formula	method	length of lattice vector a [angstrom]	experiment
A15 Mo3Ga	rVV10	5.003	a = 4.938 Å (35 K, diffraction)